formula & symmetry & case & method & remark & calculated band gap E$_{g}$ [eV] & expt. \\
\hline
Ta4VFe5 & P4/mmm & - & BEEF-vdW & doubtful & 0.00 & - \\
CoAlNO & Pmc2$_{1}$ & - & LDA+U+SOC & not the ground state & 1.04 & - \\
LuCu6N8 & Fm-3m & on the lattice of LuCu6O8 & GGA-PBEsol & - & 0.00 & - \\
TiV$_{2}$Cr & Fm-3m & - & r²SCAN & - & 0.00 & - \\
Ga4AlAsP4 & Imm2 & +2.25% shear strain between [100] and [010] & rSCAN & - & 1.65 & - \\
Kr & Im-3m & - & MN15 & - & 9.47 & Kr (solid, Fm-3m): band gap 11.7 eV (from Wannier series limit, n=2 and 3 lines, optical exciton series) \\
Mg$_{3}$ZnS$_{4}$ & P-43m & - & vdW-DF & - & 2.97 & - \\
Ba$_{2}$HgS$_{3}$ & Pnma & - & HSE & - & 2.31 & - \\
Cd$_{3}$Hg$_{5}$Te$_{8}$ & R3m & - & HSE & - & 0.32 & - \\
Na$_{2}$SiSTe$_{2}$ & I4mm & - & GGA-PBEsol & - & 0.00 & - \\
C$_{4}$H$_{3}$OsO$_{4}$P & Cc & with the lattice vectors of C$_{4}$H$_{3}$FeO$_{4}$P & r2SCAN+D3(BJ) & - & 3.24 & - \\
FePt$_{2}$Pd & Pmmm & - & HISS & - & 0.00 & - \\
Hf$_{4}$Fe$_{4}$Cu$_{2}$Rh$_{2}$AlIn$_{3}$ & Fmm2 & biaxially strained by +1% in the (001) plane & HSE & - & 0.00 & - \\
PdSnSe$_{3}$ & C2/m & - & DFT-LDA & - & 0.47 & - \\
Ag6Cu & R-3 & - & vdW-DF3-opt1 & - & 0.00 & - \\
CaPbC$_{2}$O$_{6}$ & R-3 & - & HSE & - & 5.64 & - \\
Be2ZnSSe2 & Cmc21 & - & evGW0@r2SCAN & - & 4.65 & - \\
SrPbO$_{3}$ & R-3c & - & HSE & - & 1.23 & SrPbO3 (Pnma): band gap 1.76 eV (optical) \\
Te & Pm-3m & - & PBEsol+D3(BJ) & - & 0.00 & Te (P3121): band gap 0.34 eV (direct) \\
SrCu$_{4}$Sb$_{4}$ & I4/m & - & GAM & - & 0.00 & - \\
FeCo2Pt5 & Cmmm & - & GGA-PBEsol & - & 0.00 & - \\
Pd$_{2}$AuCuSn$_{4}$ & P-3m1 & with the lattice vectors of Co$_{2}$AuCuSn$_{4}$ & HSE & - & 0.00 & - \\
MnAl$_{2}$GeO$_{6}$ & R3 & with the lattice vectors of MnAl$_{2}$SnO$_{6}$ & HSE & - & 3.64 & - \\
MgTaCoAu & P4mm & with the lattice vectors of MgTaPtAu & DFT-LDA & - & 0.00 & - \\
Au$_{2}$SnS$_{2}$Se & Cmc2$_{1}$ & - & PBEsol+U & - & 1.23 & - \\
C$_{8}$H$_{4}$Cl$_{2}$N$_{2}$ & C2/c & under 1 GPa & PBEsol0 & - & 3.96 & - \\
CdSnSeTe & - & atomically thin sheet & WC & - & 0.30 & - \\
NaTaF$_{3}$ & Imma & with the lattice vectors of NaVF$_{3}$ & DFT-LDA & doubtful: a missing or small moment may come from starting with too little spin, or none & 0.00 & - \\
Sr2RuCuZn6 & C2/m & +2% biaxial strain in the (001) plane & HSE & - & 0.00 & - \\
Y$_{2}$S$_{3}$ & Fddd & biaxially strained by +1% in the (001) plane & mBJ & - & 2.69 & unstrained Y2S3 (monoclinic, P21/m): band gap 2.58 eV \\
Al$_{2}$Se$_{3}$S$_{2}$ & Cm & - & MGGAC & - & 2.55 & - \\
TlSbF6 & R-3 & on the lattice of TlUF6 & HSEsol & - & 5.55 & - \\